Compound; Space group; Case; expt.; Method; Remark; Calculated band gap [eV]
orthorhombic Zn₂Co₃B₂; Cmmm; spins antiparallel between neighbouring (001) planes; -; HISS; doubtful: the cell isn't fully relaxed; 0.00
monoclinic PdAgCo₂; P2₁/m; -; -; PBEsol; -; 0.00
Mg2V2O7; P-1; +0.5% uniaxial strain along [010]; -; r2SCAN+rVV10; -; 3.09
MnPt2Cd; P4/mmm; -; -; HSE06; -; 0.00
monoclinic C₈H₈N₂Se₂; C2/c; at a pressure of 3 GPa; -; HSE06+D3(BJ); -; 1.43
TaTi2S2Se4; Cm; -1.5% biaxial strain in the (001) plane; -; BEEF-vdW; -; 0.00
CdZn5S6; R3; +1.5% uniaxial strain along [11-20]; -; PBEsol; -; 1.83
NpIr2; Fd-3m; -; band gap 0 eV (a metal, no gap); HSE06; -; 0.00
monoclinic In₂Mg₃P₄; C2/c; at a pressure of 6 GPa; -; evGW0@r2SCAN; -; 1.65
trigonal Cu₂AsCl; P3m1; -; -; r2SCAN; -; 0.00
antifluorite dimagnesium carbide; -; [111] axis strained by +2%, remaining dimensions unchanged; -; GLLB-SC; -; 1.88
Cu6SnMoS8; F-43m; at 4 GPa; -; LC-ωPBE; -; 6.39